crystal & symmetry & system & method & remark & result & experiment \\
\hline
BaBi2O6 & P-31m, trigonal & - & DFT (r2SCAN) & - & density 6.853 g/cm³; mean distance to the nearest neighbour 2.188 Å; lattice constant a 5.619 Å; lattice constant c 5.772 Å; mean distance from the Ba site to its 6 nearest neighbours 2.728 Å & a = 5.575, c = 5.738 Å (synchrotron powder XRD) \\
CGaTaZr & P-3m1, trigonal & - & MACE-MPA-0 (machine-learned potential) & - & elastic constant C44 102.3 GPa; Poisson's ratio (Hill average) 0.249; longitudinal speed of sound in a polycrystal 5.343 km/s; transverse speed of sound in a polycrystal 3.090 km/s; elastic Debye temperature 408.1 K & - \\
NZr4 & Pm-3m, cubic & - & PBEsol+SOC & - & density of states within about 0.2 eV of the Fermi level 0.833 states/eV per atom & - \\
CoNiTe2O2 & P4mm & -1.2% biaxial strain in the (001) plane & TASK & - & density of states within about 0.2 eV of the Fermi level 0.553 states/eV per atom; spin polarisation near the Fermi level 2.73 %; largest spin moment on one atom 2.317 μB & - \\
wurtzite beryllium selenide & P63mc, hexagonal & -1.5% (11-20) biaxial strain & WC & - & energy relative to the unstrained cell 4.636 meV/atom; mean in-plane stress, positive in tension -2.755 GPa & - \\
BaCuGe3 & I4mm & - & LAK & - & density of states within about 0.4 eV of the Fermi level 0.219 states/eV per atom & - \\
Ca3MgO4 & Cmmm, orthorhombic & - & hybrid DFT (HSE06) & - & theoretical smallest direct gap 5.622 eV & - \\
AlBi2O6Sc & R3, rhombohedral & -0.75% (0001) biaxial strain & r2SCAN+D3(BJ) & - & lowest optical phonon at the zone centre (negative if imaginary) 79.52 cm⁻¹; mean electronic relative permittivity 5.600; long-wavelength refractive index (mean over directions) 2.366; birefringence (extraordinary less ordinary index) -0.060 & - \\
Mn2OsSn & F-43m, cubic & - & hybrid DFT (HSE06) & without LO-TO splitting & top optical phonon 235 cm⁻¹ & - \\
Ag3FrS2 & P-3m1, trigonal & - & DD-RSH-CAM+SOC & - & theoretical band gap 3.89 eV & - \\
Cd2PbSe2Te2Zn & Cm, monoclinic & - & rev-vdW-DF2 & - & volume 32.1 Å³ per atom & - \\
CaGa4Zn2 & I4/mmm, tetragonal & - & PET-MAD-S 1.6 (machine-learned potential) & - & energy of formation -0.21 eV per atom & - \\
CaIn4MgO8 & Pm, monoclinic & - & PBEsol+D3(BJ) & doubtful: it relaxed to a cell whose proportions differ from the given one's by over 8% & volume 13.5 Å³ per atom & - \\
Ni2Si2V & I4/mmm, tetragonal & in the unit cell of TaNi2Si2 & DFT (PBEsol) & without LO-TO splitting & top optical phonon 569 cm⁻¹ & - \\
AgK2O2Rb & I4/mmm, tetragonal & - & HSE12s & - & theoretical smallest direct gap 2.964 eV & - \\
LaNi2Y & Pm, monoclinic & - & HSEsol & - & theoretical band gap 0.00 eV & - \\
Y3TiN4 & Cmmm & - & DFT (PBEsol) & without LO-TO splitting & top optical phonon 627 cm⁻¹ & - \\
Cu2InAlS4 & I-42m & - & PET-OMAD-S (machine-learned potential) & - & lowest optical phonon at the zone centre (negative if imaginary) 69.38 cm⁻¹; mean lattice thermal conductivity at 300 K 6.965 W/(m K); lattice thermal conductivity across the c axis at 300 K 7.237 W/(m K); lattice thermal conductivity along the c axis at 300 K 6.422 W/(m K); mean lattice thermal conductivity at 300 K with a single isotope of each element 7.010 W/(m K) & - \\
CdPb6STe6 & R3m, rhombohedral & ε_biax = +1.5% in the (0001) plane, all other strains zero & hybrid DFT (HSE06) & - & mean distance to the nearest neighbour 3.181 Å; shortest distance from Pb to its first shell of neighbours 3.055 Å; longest distance from Pb to its first shell of neighbours 3.298 Å & - \\
Ag3TaSe2Te2 & Cmm2 & - & DFT (PBEsol) & - & energy of formation -0.28 eV per atom & - \\
CdGe3I8 & R-3m, rhombohedral & - & rVV10 & - & bulk modulus 19 GPa & - \\
AgGaTa & P4/nmm, tetragonal & - & hybrid DFT (HSE06) & - & theoretical band gap 0.00 eV & - \\
LiLuZn & P-62m & - & DFT (r2SCAN) & - & density of states within about 0.4 eV of the Fermi level 0.729 states/eV per atom & - \\
AlMn2Si2 & P-3m1, trigonal & - & RPA@PBEsol & not the ground state; doubtful: it includes the strain energy of another functional's geometry & energy of formation -0.12 eV per atom & - \\